Computed values

InTiSc2O (space group P4/mmm) was studied in PBEsol (remark: without LO-TO splitting), where its top zone-centre optical mode equals 531 cm⁻¹. AlGa2N2P (space group Imm2) (+0.5% equibiaxial strain in (100)) was studied in PBEsol (remark: without LO-TO splitting), where its top zone-centre optical mode equals 640 cm⁻¹. Within PBEsol, InSbO3 (space group R3m) (at 1.5 GPa) (remark: without LO-TO splitting) is found to have a top zone-centre optical mode of 675 cm⁻¹. Within LDA, PbSi3CGe3 (space group Pmm2) (+3.6% biaxial strain in the (100) plane) (remark: without LO-TO splitting) is found to have a top zone-centre optical mode of 688 cm⁻¹. IrLa6O12 (space group R-3) (uniaxially strained by +1.6% along [0001]) was studied in MACE-MPA-0+D3(BJ) (machine-learned potential) (remark: without LO-TO splitting), where its top zone-centre optical mode equals 580 cm⁻¹. GaCuRhCa2 (space group Imm2) was studied in HSE06 (remark: without LO-TO splitting), where its top zone-centre optical mode equals 232 cm⁻¹. Within r²SCAN, Zn3HgTeSe3 (space group Pm) (remark: without LO-TO splitting) is found to have a top zone-centre optical mode of 215 cm⁻¹. Within MACE-MPA-0 (machine-learned potential), Sc2PdAl3 (space group R-3m) (remark: without LO-TO splitting) is found to have a top zone-centre optical mode of 406 cm⁻¹. AcCsSe2 (space group P63/mmc) was studied in LDA (remark: without LO-TO splitting), where its top zone-centre optical mode equals 167 cm⁻¹. Within r²SCAN, tetragonal Mn3Ge (remark: not the ground state; without LO-TO splitting) is found to have a top zone-centre optical mode of 310 cm⁻¹. NbCsRb2S4 (space group I-42m) was studied in SevenNet-0 (machine-learned potential) (remark: doubtful: it relaxed to a cell whose proportions differ from the given one's by over 8%; without LO-TO splitting), where its top zone-centre optical mode equals 429 cm⁻¹. Within SOGGA, ZrRhPdAu (space group Pmmm) (remark: without LO-TO splitting) is found to have a top zone-centre optical mode of 204 cm⁻¹. Within PBEsol, AlIn3Se6 (space group R3) (remark: without LO-TO splitting) is found to have a top zone-centre optical mode of 264 cm⁻¹. InMn (space group Pm-3m) was studied in HSE06 (remark: not the ground state; without LO-TO splitting), where its top zone-centre optical mode equals 144 cm⁻¹. Within PET-MAD-S 1.6+D3(BJ) (machine-learned potential), Sr3CaSe8 (space group P2) (+1.6% uniaxial strain along [001]) (remark: without LO-TO splitting) is found to have a top zone-centre optical mode of 256 cm⁻¹. OsTeSe (space group Pmn21) was studied in PET-OMat-S (machine-learned potential) (remark: without LO-TO splitting), where its top zone-centre optical mode equals 252 cm⁻¹. Within r²SCAN, Rb2SeBr4 (space group I4/mmm) (remark: without LO-TO splitting) is found to have a top zone-centre optical mode of 167 cm⁻¹. Within vdW-DF, PtZrSe3Te (space group P3m1) (remark: without LO-TO splitting) is found to have a top zone-centre optical mode of 233 cm⁻¹. SnTi2Ca2SiO10 (space group C2) (+1.5% equibiaxial strain in (010)) was studied in PBEsol (remark: without LO-TO splitting), where its top zone-centre optical mode equals 902 cm⁻¹. AlHg2CuTe4 (space group Cm) was studied in PBEsol (remark: without LO-TO splitting), where its top zone-centre optical mode equals 305 cm⁻¹. Within SevenNet-l3i5 (machine-learned potential), A15 IrTi3 (space group Pm-3n) (remark: without LO-TO splitting) is found to have a top zone-centre optical mode of 321 cm⁻¹. Ir5Mo (space group Cmmm) (external pressure of 4 GPa) was studied in r²SCAN (remark: without LO-TO splitting), where its top zone-centre optical mode equals 233 cm⁻¹. In experiments on unstrained FeSrO3 (cubic perovskite, Pm-3m), the highest zone-centre phonon is 559 cm⁻¹ (300 K, far-infrared ellipsometry). Within MACE-MPA-0 (machine-learned potential), perovskite FeSrO3 (uniaxially strained by +1.5% along [001]) (remark: without LO-TO splitting) is found to have a top zone-centre optical mode of 418 cm⁻¹. MnCuZn6 (space group P4/mmm) was studied in PBEsol (remark: doubtful: it relaxed to a cell whose proportions differ from the given one's by over 8%; without LO-TO splitting), where its top zone-centre optical mode equals 230 cm⁻¹.